Simulation summary

Compound; Space group; System; Method; Volume [Å³/atom]; lab value
Rb2Au2Ti2PN3; Fmm2; -; PW91; 25; -
ordered YRe2Si0.5Ge0.5C; Amm2; -1.6% biaxial strain in the (001) plane; PBEsol; 15; -
ordered Sn0.2Ge0.8S0.4Se0.6; R3m; +2% biaxial strain in the (10-10) plane; LDA; 22; -
VSnS4; P2/m; -1.6% uniaxial strain along [001]; PBE+D3(BJ); 19; -
Ag2CuSn; Pmn21; at 10 GPa; SevenNet-0 (machine-learned potential); 16; -
CoAgCuAl; I-4m2; +2% biaxial strain in the (001) plane; PBEsol; 13; -
MgO; -; -; PBE+D3(BJ); 9; volume 9.34 Å³/atom (300 K, diffraction)
W6RhPt; P4/mmm; -; PBEsol; 15; -
Ba3Sn2TiO9; P4/mmm; -; rigid-ion Morse (force field); 14; -
rutile GeO2; -; -2% uniaxial strain along [100]; PBEsol+D3(BJ); 9; unstrained GeO2 (P42/mnm): volume 9.23 Å³/atom (diffraction)
In3ScO6; R3; -1.5% biaxial strain in the (0001) plane; MACE-MPA-0+D3(BJ) (machine-learned potential); 13; -
ordered Ba0.5Sr0.5ZrO3; Amm2; +2.4% biaxial strain in the (001) plane; SevenNet-0 (machine-learned potential); 16; -
VW2Ge3Si3; I4mm; -; PBEsol; 14; -
NaNdO2; I41/amd; -; MACE-MPA-0 (machine-learned potential); 16; -
Bi2Se; P-3m1; -1.2% biaxial strain in the (10-10) plane; GFN1-xTB (tight binding); 28; -
Mo3VS8; P-6m2; -3% biaxial strain in the (0001) plane; PBE+D3(BJ); 16; -
L10 PtNi; -; at 16 GPa; PBEsol; 12; -
AlB2-type ThAl2; -; +2.4% uniaxial strain along [0001]; LDA+SOC; 23; unstrained ThAl2 (P6/mmm): volume 23.13 Å³/atom (diffraction)
tetragonal BaTiO3; P4mm; -; PBEsol; 13; volume 12.86 Å³/atom (diffraction)
akimotoite (MgSiO3); R-3; at 2.5 GPa; PET-OMat-S (machine-learned potential); 9; MgSiO3 (R-3) at ambient pressure: volume 8.75 Å³/atom (diffraction)
ordered NiSi0.75Ge0.25; Pm; -0.75% biaxial strain in the (010) plane; PET-OMat-S (machine-learned potential); 12; -
h-BN; -; -2.4% biaxial strain in the (0001) plane; r2SCAN+rVV10; 8; unstrained BN (P63/mmc): volume 9.04 Å³/atom (diffraction)
ordered HgS0.5Se0.25Te0.25; P3m1; -; PBE; 30; -
Hf2VN3; I4/mmm; -; MACE-MPA-0 (machine-learned potential); 11; -